Computed values

Formula; Space group; System; expt.; Method; Result
monoclinic Sn2Pt3SeS9; Cm, No. 8; -; -; r2SCAN+D3(BJ); "a-axis lattice constant 21.66 angstrom; unit-cell edge length b 3.608 angstrom; c lattice constant 8.368 angstrom; ρ 6.338 g cm⁻³; average nearest-neighbour interatomic distance 2.421 angstrom; β (conventional cell) 107.5 deg"
triclinic CdP2; P1, No. 1; -; -; HSE06; "a-axis lattice constant 7.531 angstrom; unit-cell edge length b 7.530 angstrom; c lattice constant 9.935 angstrom"
Ta4NbMo2C7; Cm; -; -; r²SCAN; "a-axis lattice constant 10.43 angstrom; unit-cell edge length b 3.134 angstrom; c lattice constant 9.416 angstrom"
In7P2Sb5; P1; S substituting for Sb (site 5 of 5), 1 in 10; -; r²SCAN; "a-axis lattice constant 4.503 angstrom; unit-cell edge length b 7.772 angstrom; c lattice constant 13.40 angstrom; avg. dopant–NN distance (4 neighbors) 2.695 angstrom; relative change in mean atomic volume -0.984 %"
trigonal LaH2I; P-3m1, No. 164; -; -; HSE06+D3; "a-axis lattice constant 4.086 angstrom; c lattice constant 11.54 angstrom; ρ 5.332 g cm⁻³; average nearest-neighbour interatomic distance 2.594 angstrom; mean spacing of neighbouring layers 11.54 angstrom"
monoclinic HfTe3; P21/m, No. 11; -; a = 5.88, b = 3.9, c = 10.063 Å (monoclinic ZrSe3-type, 295 K, powder XRD, on the paper's own axes); rVV10; "a-axis lattice constant 6.017 angstrom; unit-cell edge length b 3.942 angstrom; c lattice constant 10.27 angstrom; ρ 7.715 g cm⁻³; average nearest-neighbour interatomic distance 2.948 angstrom; β (conventional cell) 97.45 deg"
trigonal Zn2Hg3CdS6; P3m1, No. 156; magnesium-on-zinc substitution (site 2 of 2), 1 in 6; -; r²SCAN; "a-axis lattice constant 4.055 angstrom; c lattice constant 20.09 angstrom; avg. dopant–NN distance (4 neighbors) 2.494 angstrom; relative change in mean atomic volume 0.819 %"
triclinic VTa7C8; P-1, No. 2; boron-on-carbon substitution (site 4 of 4), 1 in 16; -; r²SCAN; "a-axis lattice constant 3.141 angstrom; unit-cell edge length b 5.441 angstrom; c lattice constant 10.39 angstrom; avg. dopant–NN distance (6 neighbors) 2.226 angstrom; relative change in mean atomic volume 0.454 %"
monoclinic RhMo5Nb6; C2/m, No. 12; -; -; r²SCAN; "a-axis lattice constant 7.855 angstrom; unit-cell edge length b 13.64 angstrom; c lattice constant 4.537 angstrom"
tetragonal W4TaGe2Si8; I4/mmm, No. 139; aluminum-on-silicon substitution (site 2 of 4), 6.25% Al; -; r²SCAN; "a-axis lattice constant 3.240 angstrom; c lattice constant 39.99 angstrom; avg. dopant–NN distance (10 neighbors) 2.645 angstrom; relative change in mean atomic volume 0.510 %"
Ti3Co4Al; P4/mmm; -; -; r²SCAN; "a-axis lattice constant 4.178 angstrom; c lattice constant 5.893 angstrom"
monoclinic MnMg2O3; C2/m, No. 12; -; -; r²SCAN; "a-axis lattice constant 5.206 angstrom; unit-cell edge length b 3.024 angstrom; c lattice constant 7.472 angstrom"
cubic NiFeSr2O6; Fm-3m, No. 225; -; -; r²SCAN; a-axis lattice constant 7.592 angstrom
orthorhombic ordered Mg0.5Hg0.5Se0.5Te0.5; Pmm2, No. 25; -; -; r²SCAN; "a-axis lattice constant 4.478 angstrom; unit-cell edge length b 4.482 angstrom; c lattice constant 6.195 angstrom"
Ta5As2P3; P-6m2; Si substituting for As, 1 in 6; -; r²SCAN; "a-axis lattice constant 3.344 angstrom; c lattice constant 16.89 angstrom; avg. dopant–NN distance (6 neighbors) 2.597 angstrom; relative change in mean atomic volume -0.186 %"
rhombohedral NdGdO2; R-3m, No. 166; -; -; PBEsol; "a-axis lattice constant 3.443 angstrom; c lattice constant 17.05 angstrom; ρ 9.491 g cm⁻³; average nearest-neighbour interatomic distance 2.416 angstrom; Nd–neighbour distance averaged over the 6 closest atoms 2.503 angstrom"
rhombohedral Ag3NO3Se; R3c, No. 161; bismuth-on-selenium substitution, 1 in 4; -; r²SCAN; "a-axis lattice constant 8.504 angstrom; c lattice constant 11.60 angstrom; avg. dopant–NN distance (4 neighbors) 2.055 angstrom; relative change in mean atomic volume 1.391 %"
Si4CGe3; I-42m; B substituting for C, 1 in 8; -; r²SCAN; "a-axis lattice constant 5.249 angstrom; c lattice constant 10.44 angstrom; avg. dopant–NN distance (4 neighbors) 2.018 angstrom; relative change in mean atomic volume 0.589 %"
tetragonal ordered Ta0.5Nb0.5W; P4/mmm, No. 123; hafnium-on-tantalum substitution, 1 in 8; -; r²SCAN; "a-axis lattice constant 3.230 angstrom; c lattice constant 6.473 angstrom; avg. dopant–NN distance (8 neighbors) 2.833 angstrom; relative change in mean atomic volume 0.489 %"
tetragonal Ga3ZnRh4La2; P-4m2, No. 115; nickel-on-zinc substitution, 1 in 4; -; r²SCAN; "a-axis lattice constant 4.312 angstrom; c lattice constant 10.03 angstrom; avg. dopant–NN distance (4 neighbors) 2.474 angstrom; relative change in mean atomic volume -0.557 %"
Fr2LuAgBr6; I4/mmm; Cl substituting for Br, 1 in 18; -; r²SCAN; "a-axis lattice constant 7.931 angstrom; c lattice constant 11.15 angstrom; avg. dopant–NN distance (2 neighbors) 2.692 angstrom; relative change in mean atomic volume -0.668 %"
Cd3Hg2Se5; Cm; -; -; HSE06; "a-axis lattice constant 14.43 angstrom; unit-cell edge length b 13.07 angstrom; c lattice constant 10.66 angstrom"
purple plague (Al2Au); Fm-3m, No. 225; sodium-on-aluminum substitution, 3.12% Na; -; r²SCAN; "a-axis lattice constant 6.030 angstrom; avg. dopant–NN distance (4 neighbors) 2.728 angstrom; relative change in mean atomic volume 0.966 %"
orthorhombic ZnCu3Ca2; Fmmm, No. 69; -; -; r²SCAN; "a-axis lattice constant 7.889 angstrom; unit-cell edge length b 8.396 angstrom; c lattice constant 14.52 angstrom"